formula & symmetry & method & shear modulus G [GPa] & tensile modulus [GPa] & Poisson's ratio ν & mass density [g/cm^3] & K [GPa] & AU & experimental value \\
\hline
IrRb2Cs2O4 & No. 12 & r²SCAN & 14.5 & 37.1 & 0.28 & 5.58 & 24.8 & 1.2 & - \\
Sn2In6Sr & No. 164 & r²SCAN & 11.0 & 30.2 & 0.37 & 6.76 & 38.8 & 1.3 & - \\
CuMoHf2 & No. 225 & r²SCAN & 64.7 & 171 & 0.32 & 12.3 & 156 & 0.14 & - \\
Pd2Au2Al & I4/mmm & r²SCAN & 39.2 & 109 & 0.39 & 13.5 & 163 & 0.78 & - \\
β-zirconium monosilicide & - & r²SCAN & 98.2 & 242 & 0.23 & 5.62 & 149 & 0.55 & ZrSi (Pnma): density 5.6 g/cm³ \\
GaCuScY & No. 216 & r²SCAN & 40.2 & 104 & 0.29 & 5.56 & 81.6 & 0.08 & - \\
Ta2Nb5Al & I4/mmm & r²SCAN & 45.4 & 125 & 0.38 & 9.93 & 172 & 0.13 & - \\
Ga5O8H & No. 186 & r²SCAN & 81.8 & 215 & 0.32 & 5.96 & 193 & 0.57 & - \\
Al9Mg2Y & No. 166 & r²SCAN & 33.6 & 87.7 & 0.31 & 2.83 & 75.5 & 0.08 & - \\
W2FeLiO8 & No. 15 & r2SCAN+U & 62.7 & 160 & 0.28 & 7.11 & 118 & 0.40 & density 7.14 g/cm³ (directly measured density) \\
Cr2NiSe4 & No. 12 & r²SCAN & 43.1 & 107 & 0.24 & 6.04 & 68.8 & 0.36 & - \\
spinel CoCr2O4 & Fd-3m & r2SCAN+U & 82.5 & 217 & 0.32 & 5.18 & 198 & 0.38 & density 5.14 g/cm³ (298 K), bulk modulus 209 GPa (powder, synchrotron XRD in diamond anvil cell) \\